Computed values

| crystal | space group | case | functional | remark | result | measured |
|---|---|---|---|---|---|---|
| MnBi₂Te₄ | R3̄m, #166 | - | vdW-DF3-opt2 | without LO-TO splitting | highest zone-center phonon 146 cm-1 | - |
| layered Cs₃Sb₂I₉ | - | - | AM05 | - | formation energy -0.89 eV/atom | - |
| In₆S₇ | P2₁/m, #11 | - | RPBE | - | formation energy -0.47 eV/atom | - |
| gray Se | - | - | revPBE+D3 | - | static dielectric constant 33.2 | static permittivity = 8.5 (hexagonal, 300 K) |
| Cs3As | P63cm | on the r2SCAN+rVV10 structure | G0W0 from HSE06 | - | computed least direct gap 1.08 eV | - |
| δ-VN | - | - | SCAN | - | volume 8.9 Å³/atom | volume = 8.82 Å³/atom (293 K, diffraction) |
| BeI2 | I41/acd | - | DFT-r2SCAN | - | lattice constant a 12.701 Å; lattice constant c 21.232 Å | a = 12.19, c = 21.325 Å (diffraction) |
| Cs2ZnGe3Se8 | P212121 | - | HSEsol | - | lattice constant a 7.563 Å; lattice constant b 12.903 Å; lattice constant c 17.547 Å | a = 7.576, b = 12.619, c = 17.654 Å (293 K, diffraction, on the paper's own axes) |
| α-W₂ZrO₈ | - | on the r2SCAN structure | B3LYP | - | computed band gap 5.52 eV | band gap = 4.0 eV (powder) |
| In | I4/mmm | - | vdW-DF-cx | - | bulk modulus 44 GPa | bulk modulus = 39.3 GPa (298 K) |
| chalcopyrite CuGaTe2 | I-42d | - | revPBE | - | elastic constant C33 63.6 GPa; elastic constant C44 31.3 GPa; elastic constant C66 31.7 GPa | - |
| hcp Tc | P63/mmc | - | MS2 | - | bulk modulus 326 GPa | bulk modulus = 281 GPa |
| SnGeS₃ | P2₁/c, #14 | - | LAK | - | volume 27.6 Å³/atom | volume = 24.47 Å³/atom (diffraction) |
| YCu | Pm-3m | - | PBE0 | - | lattice constant a 3.489 Å | a = 3.477 Å (CsCl type) |
| D022 Ni₃V | - | - | BEEF-vdW | - | volume 11.4 Å³/atom | volume = 11.14 Å³/atom (diffraction) |
| rocksalt RbI | - | - | MS2 | - | volume 50.2 Å³/atom | volume = 49.21 Å³/atom (diffraction) |
| scheelite-type CaMoO4 | I41/a | - | PBE0 | - | formation energy -2.56 eV/atom | formation enthalpy = -1541.4 kJ/mol (single crystal, 298 K) |
| Cu₂Cs₃I₅ | Pnma, #62 | - | DFT-HSE06 | - | formation energy -1.19 eV/atom | - |
| AuAgTe₄ | P2/c, #13 | - | DFT-r2SCAN | - | volume 29.4 Å³/atom | volume = 27.76 Å³/atom (diffraction) |
| xenotime TmPO₄ | - | - | vdW-DF3-opt2 | - | lattice constant a 6.812 Å; lattice constant c 5.975 Å | a = 6.848, c = 5.994 Å (zircon) |
| 1T-FeI₂ | - | - | HSE06+D3 | D3 may have made this false | spin moment of Fe 3.63 μB | ordered moment = 3.7 μB (CdI2 type, for Fe) |
| trirutile-type Ta₂NiO₆ | - | - | MS2 | - | lattice constant a 4.728 Å; lattice constant c 9.049 Å | a = 4.722, c = 9.15 Å (trirutile) |
| Ga₃Nd₃Ge₂O₁₀S₃ | P6̄2c, #190 | - | DFT (LDA) | - | volume 14.7 Å³/atom | - |
| SrB₄O₇ | Pmn2₁, #31 | - | r2SCANh | - | formation energy -2.85 eV/atom | formation enthalpy = -2.8783 eV/atom (orthorhombic, 298 K) |
| Y-211 (CuY₂BaO₅) | - | - | DFT-PBEsol | - | spin moment of Cu 0.54 μB | ordered moment = 0.55 μB (orthorhombic Pnma, for Cu, neutron diffraction) |
| NaCl-type YbTe | - | - | DFT-r2SCAN | - | lattice constant a 6.271 Å | a = 6.36 Å |
| D022 Al₃V | - | - | r2SCAN+D3 | - | formation energy -0.34 eV/atom | formation enthalpy = -111 kJ/mol, or -0.288 eV per atom (at 298 K, by calorimetry) |
| chalcopyrite CdSiAs₂ | - | - | DFT-HSE06 | of the electrons alone, at long wavelengths | refractive index 3.26; birefringence 0.0171 | - |
| rutile NiF₂ | - | - | BLYP | - | longitudinal speed of sound 5.86 km/s; transverse speed of sound 2.99 km/s; Debye temperature 430 K | longitudinal speed of sound = 6.147 km/s (rutile, 300 K, isotropic Hill average from single-crystal elastic constants, ultrasonic pulse), transverse speed of sound = 3.088 km/s (rutile, 300 K, isotropic Hill average from single-crystal elastic constants, ultrasonic pulse), Debye temperature = 459 K (single crystal, from elastic constants) |
| Cs2ZnSn3Se8 | P212121 | - | PBE+D3 | - | volume 32.2 Å³/atom | volume = 32.44 Å³/atom (293 K, diffraction) |
| InAs | - | - | revTPSS | - | TO phonon at Γ 204 cm⁻¹ | zone-centre TO phonon = 215 cm⁻¹ (zincblende, 298 K, infrared reflectivity) |
| orthorhombic KCN | Pmmn, #59 | - | revPBE+D3 | - | computed band gap 5.31 eV | - |